Calculations on CdMgSn2O6 (space group R3) (+1.2% biaxial strain in the (11-20) plane) with DFT (PBE) yield a calculated band gap of 1.6 eV.
Calculations on BiAlSe3 (space group R-3c) with DFT-LDA (remark: doubtful) yield a density of states within about 0.2 eV of the Fermi level of 0.133 states/eV per atom.
With PBE0@PBE, we obtain for Cs2PNO6 (space group Pm) (biaxially strained by +1% in the (100) plane) a calculated smallest direct gap of 5.850 eV.
Calculations on Mg2PI (space group P3m1) with DFT (PBEsol) (remark: without LO-TO splitting) yield a highest zone-center phonon of 404 cm-1.
With HSE06 hybrid DFT, we obtain for barium monosulfide (BaS) (space group Fm-3m) (with the lattice vectors of PbS) a calculated smallest direct gap of 2.707 eV. When unstrained BaS (NaCl structure, Fm-3m) is measured, the smallest direct gap is 3.94 eV (2 K, at X).
Calculations on CsNa5S6 (space group Amm2) with AM05 yield a formation energy of -0.9 eV/atom.
With DFT (PBEsol), we obtain for TaGe2Sb (space group R3m) (biaxially strained by +1% in the (0001) plane) a volume of 20 Å³/atom.
Calculations on RuPd (space group P4/mmm) with DFT (PBE) yield a volume of 15 Å³/atom.
With r²SCAN+D3(BJ), we obtain for SnPt2Se6 (space group P-3m1) (biaxially strained by +2% in the (0001) plane) a volume of 23 Å³/atom.
Calculations on Ge5Si7 (space group P3m1) with DFT (PBE) yield an elastic constant C33 of 182.0 GPa, an elastic constant C44 of 44.42 GPa, a Poisson's ratio (Hill average) of 0.212, a Vickers hardness (empirical estimate) of 8.208 GPa, a longitudinal speed of sound in a polycrystal of 6.458 km/s and a transverse speed of sound in a polycrystal of 3.903 km/s.
With rSCAN, we obtain for TaNbP2 (space group Cm) (remark: doubtful: it includes the strain energy of another functional's geometry) a formation energy of -1.1 eV/atom.
With r2SCAN meta-GGA, we obtain for Ag12Sn3Sb (space group Pmm2) (-1.5% axial strain in the [100] direction) a calculated band gap of 0.0 eV.
Calculations on Sr3HfTi2O9 (space group P4/mmm) (biaxially strained by +2% in the (001) plane) with DFT (PBE) yield a strain normal to the (001) plane of -0.978 %.
Calculations on wurtzite SiGe (space group P6_3mc) (biaxially strained by -1.6% in the (0001) plane) with PET-OMat-S (machine-learned potential) yield an energy relative to the unstrained cell of 6.533 meV/atom and a mean in-plane stress, positive in tension of -3.085 GPa.
Calculations on SnGeS3Se (space group P1) with SevenNet-l3i5 (machine-learned potential) (remark: without LO-TO splitting) yield a highest zone-center phonon of 359 cm-1.
With r2SCAN meta-GGA, we obtain for low quartz (silicon(IV) oxide) a volume of 13 Å³/atom. In the lab, it shows a volume of 13.03 Å³/atom (diffraction).